crystal; symmetry; case; experiment; theory; remark; result
Hf2InN; R-3m; -; -; r2SCAN; -; formation energy per atom -1.09 eV atom⁻¹
CaCoRuGe2; I-4m2; -; -; SCAN; doubtful: it includes the strain energy of another functional's geometry; formation energy per atom -0.54 eV atom⁻¹
HfIr7; Fm-3m, #225; -; -; r2SCAN; -; "density ρ 21.47 g/cm3; mean NN distance 2.752 Å; a-axis lattice constant 7.783 Å; average Hf-site bond length (12 nearest neighbors) 2.752 Å"
AlAsSiSe; P3m1, #156; +2% [11-20] uniaxial strain; -; optB88-vdW; without LO-TO splitting; highest Γ-point phonon frequency 486 cm-1
TaVN2; Pmm2, #25; -; -; PBEsol; -; formation energy per atom -1.30 eV atom⁻¹
ScGe2TaO6; Amm2; -; -; r2SCAN; -; formation energy per atom -2.44 eV atom⁻¹
zincblende BeTe; -; -; band gap 2.8 eV (zinc blende, 300 K, indirect, optical reflection); WC; -; calculated electronic band gap 1.91 eV
Ta2O5; Pmmn, #59; P = 5 GPa; Ta2O5 (Pmmm) at ambient pressure: volume 12.73 Å³/atom (diffraction); r2SCAN; -; atomic volume 13.6 Å³ per atom